DFT results

Sr3Sb2O8 in R-3m, no. 166
functional: hybrid DFT (HSE06)
calculated bandgap: 4.4 eV

NbCrB2 in Amm2
functional: DFT (r2SCAN)
density of states within about 0.2 eV of the Fermi energy: 0.512 states/eV per atom
mean Fermi speed: 3.888 10⁵ m/s

AlB5N6 in P3m1, at 9 GPa
functional: PET-OMat-S (machine-learned potential)
cell volume per atom: 7 A^3/atom

TiNiGe in P-6m2
functional: DFT (r2SCAN)
elastic Debye temperature θD: 467.1 K

Ni in Pm-3n, no. 223
functional: MACE-MPA-0 (machine-learned potential)
cell volume per atom: 11 A^3/atom
measured: Ni (Fm-3m): volume = 10.94 Å³/atom (293 K, diffraction)

PrAgO3 (praseodymium silver oxide) in R-3c, no. 167
functional: DFT (PBEsol)
remark: doubtful: the run may have ended in a false, metastable or unconverged electronic or spin state
magnetic moment: 0.0 μB/atom

AuCu2Al in P4/mmm
functional: MACE-MPA-0 (machine-learned potential)
softest optical mode frequency at q = 0 (negative if unstable): 82.87 cm⁻¹

LaMnNP in P4/nmm, +3% biaxial strain in the (001) plane
functional: DFT (PBEsol)
magnetic moment: 0.1 μB/atom

BeMnS2 in I-42d
functional: DFT (r2SCAN)
strong optical absorption onset E_onset at 10 μm⁻¹: 3.070 eV
reflectance R at λ = 589 nm: 20.01 %
refractive index at 589 nm: 2.619
k at 589 nm: 0.000
refractive index at 193 nm: 2.375
k at 193 nm: 1.300

Ta-Ti-W-Co compound Ta2TiWCo8 in P-4m2, no. 115, pressure: 8 GPa
functional: DFT (PBEsol)
refractive index at 589 nm: 2.668
refractive index at 193 nm: 1.280

Mn6Te5S in R3, no. 146
functional: DFT (LDA)
remark: doubtful: the gap is so narrow that the bands may be crossed or inverted
calculated bandgap: 0.1 eV

cubic perovskite PbZrO3
functional: MACE-MPA-0 (machine-learned potential)
E_f: -2.5 eV/atom

Ti3S4Te2 in P-3m1, no. 164
functional: sX-LDA
density of states within about 0.2 eV of the Fermi energy: 0.222 states/eV per atom

Zr4Ta2SiC4 in C2/m, no. 12
functional: DFT (r2SCAN)
cell volume per atom: 15 A^3/atom

SnBr2I2 in C2/c, no. 15, pressure: 2 GPa
functional: rev-vdW-DF2
calculated bandgap: 1.5 eV

Ta-Cr-Co compound Ta5Cr4Co in P4/mmm, no. 123
functional: OFR2
density of states within about 0.2 eV of the Fermi energy: 0.770 states/eV per atom

Mn-Fe-Pt compound Mn3FePt4 in P4/mmm, no. 123
functional: rVV10
remark: not the ground state
bulk modulus B0: 167 GPa

AlAgF6 (aluminum silver fluoride) in R-3, no. 148
functional: WC
cell volume per atom: 12 A^3/atom

Hf-Co-Ga compound HfCoGa2 in Cmcm, no. 63, biaxial ε∥ = +1%, (100) plane
functional: DFT (r2SCAN)
cell volume per atom: 15 A^3/atom
measured: unstrained HfCoGa2 (I4mm): volume = 15.17 Å³/atom (diffraction)

rutile IrO2
functional: DFT (PBEsol)
E_f: -0.9 eV/atom
measured: formation enthalpy = -240.16 kJ/mol, or -0.8297 eV/atom (298 K)

CuGaTi2O6 in R3
functional: hybrid DFT (HSE06)
calculated direct gap Eg,dir: 2.133 eV

Pt2S2SeTe in P21/m
functional: rev-vdW-DF2
E_f: -0.4 eV/atom

C4F6 in R-3m, at 6 GPa
functional: rVV10
remark: doubtful
average electron effective mass: 2.91 m_0

SrSnTi2O6 (strontium tin titanium oxide) in R3, no. 146
functional: DFT (r2SCAN)
calculated direct gap Eg,dir: 2.440 eV